Calculated properties

| crystal | space group | case | observed | theory | remark | result |
|---|---|---|---|---|---|---|
| (110)-oriented FeB-type titanium monosilicide surface | - | slab thickness = 7.9 Å | - | GGA-PBEsol | - | mean density of states in a window of roughly ±0.2 eV centred on E_F 0.662 states/eV per atom |
| HfZrPdS6 | P1 | - | - | r²SCAN | - | harmonic mean of the directional hole effective masses 1.400 mₑ |
| Zr2O | Pnnm | - | - | optB88-vdW | - | mean density of states in a window of roughly ±0.4 eV centred on E_F 0.518 states/eV per atom |
| B2 ruthenium aluminide | - | - | a = 2.992 Å (quoted from Fleischer et al.) | GGA-PBEsol | - | a-axis length 2.976 Å |
| Nd-Ni-Al compound Nd2Ni2Al | Immm | (100)-oriented surface, slab thickness = 4.1 Å | - | GGA-PBEsol | - | maximum local spin moment 3.391 Bohr magnetons |
| (100)-oriented CuCeOTe surface | P4/nmm | slab thickness = 12.1 Å | - | PBEsol+SOC | doubtful | magnetization M 0.09 μB per atom |
| calcium iridium phosphide (CaIrP) | I41md | (110)-oriented surface, slab thickness = 11.7 Å | - | vdW-DF-C09 | doubtful: it includes the strain energy of another functional's geometry | surface energy σ 1.57 J/m2 |
| rhodium germanide (Rh5Ge3) | Pbam | (100)-oriented surface, slab thickness = 5.4 Å | - | r²SCAN | - | surface energy σ 1.66 J/m2 |
| Hf-Rh-Co compound Hf3RhCo2 | Cmmm | - | - | optPBE-vdW | - | mean density of states in a window of roughly ±0.2 eV centred on E_F 1.047 states/eV per atom |
| Au-Sn compound Au5Sn | R32 | tin-site yttrium (YSn), on 1 of 4 sublattice sites | - | optB88-vdW | doubtful: it includes the strain energy of another functional's geometry | ΔE_sub -3.09 eV |
| Ag4SiGeS6 | Cm | - | - | evGW0@r²SCAN | - | computed bandgap 2.17 eV |
| calcium iodide | R-3m | neutral calcium monovacancy (VCa), 36-atom host supercell | - | r²SCAN+D3(BJ) | - | average outward displacement of the defect's nearest neighbors -0.131 Å; largest displacement of a host atom 0.156 Å |
| Y2Sc2InN5 | C2 | - | - | HSE | - | computed bandgap 1.87 eV |
| Co-Ni-Al compound CoNiAl3 | Imm2 | (010)-oriented surface, slab thickness = 5.5 Å | - | GGA-PBEsol | - | mean nearest-neighbour (NN) spacing 2.409 Å; slab thickness between the outermost nuclei 4.163 Å; minimum nearest-neighbour distance 2.339 Å |
| lanthanum rhodium cobalt boride (LaRh2CoB) | P2/m | cobalt-site iron (FeCo), on 1 of 6 sublattice sites | - | optPBE-vdW | doubtful: it includes the strain energy of another functional's geometry | ΔE_sub 0.38 eV |
| strontium nickel silicide (SrNiSi2) | R-3m | (10-10)-oriented surface, slab thickness = 4.5 Å | - | r²SCAN+rVV10 | - | work function φ 3.39 eV |
| Cu-Al compound Cu7Al3 | C2/m | (110)-oriented surface, slab thickness = 14.3 Å | - | GGA-PBEsol | doubtful: the cells may differ in a second way, such as a distortion that only some of them made, so their differences needn't come from the stated change | surface energy σ 1.82 J/m2 |
| Al3InAs2P2 | Pmm2 | - | - | evGW0@r²SCAN | - | computed bandgap 1.99 eV |
| Ga2CaAs2O7 | R32 | - | - | r²SCAN | - | formation energy -2.01 eV atom⁻¹ |
| W2MoVO8 | - | (010) film, about 10 Å thick (on the ordered crystal's own axes) | - | HSE | doubtful | computed bandgap 0.00 eV |
| hafnium zirconium titanium nitride (HfZr2TiN4) | I-4m2 | neutral zirconium-on-titanium antisite (ZrTi), 32-atom host supercell | - | r²SCAN | - | mean density of states in a window of roughly ±0.4 eV centred on E_F 0.364 states/eV per atom |
| Sc6SbSe5 | C2/m | selenium-site sulfur (SSe) (site 1 of 3), on 1 of 20 sublattice sites | - | LDA | doubtful: it includes the strain energy of another functional's geometry | ΔE_sub -0.92 eV |
| Pd5Ge | C2/m | (110) surface, 8.9 Å film | - | HISS | - | mean density of states in a window of roughly ±0.2 eV centred on E_F 0.321 states/eV per atom |
| Hf-Zr-Co compound Hf4ZrCo5 | P4/mmm | (110)-oriented surface, slab thickness = 4.4 Å | - | HSE | - | spin polarisation of the electronic states near the Fermi level -33.47 % |
| Ca-Rh-Cu compound Ca3RhCu | Pmmn | - | - | GGA-PBEsol | - | volume 24.4 Å³/atom |
| Sc-Ni-Al compound ScNiAl | P-62m | (10-10)-oriented surface, slab thickness = 17.7 Å | - | LDA | - | computed bandgap 0.00 eV |
| LiF | I4/mmm | neutral F vacancy, under -1.6% of biaxial strain in the (001) plane, 32-atom cell, F-rich | - | r²SCAN+D4 | doubtful: it includes the strain energy of another functional's geometry | E_form 7.68 eV |
| Rb4HCl2Br | P2/m | neutral chlorine monovacancy (VCl) (site 2 of 2), 32-atom host supercell | - | r²SCAN | - | average outward displacement of the defect's nearest neighbors 0.091 Å; largest displacement of a host atom 0.122 Å |
| titanium germanide (Ti2Ge) | I4/mmm | (001)-oriented surface, slab thickness = 21.4 Å | - | r²SCAN+SOC | - | work function φ 3.62 eV |
| Ti-Co compound Ti3Co5 | Cmmm | titanium-site hafnium (HfTi) (8-fold site), on 1 of 12 sublattice sites | - | r²SCAN | doubtful: it includes the strain energy of another functional's geometry | ΔE_sub 0.45 eV |
| ZrTiNi2Ge2 | P-4m2 | - | - | r²SCAN | - | θ_D^el 471.4 K |
| NaC2O2 | P21/c | oxygen-site nitrogen (NO) (4-fold site), 12.5% N doping | - | PBEsol+D3 | doubtful | computed largest spacing between adjacent energy levels near the Fermi level 1.554 eV |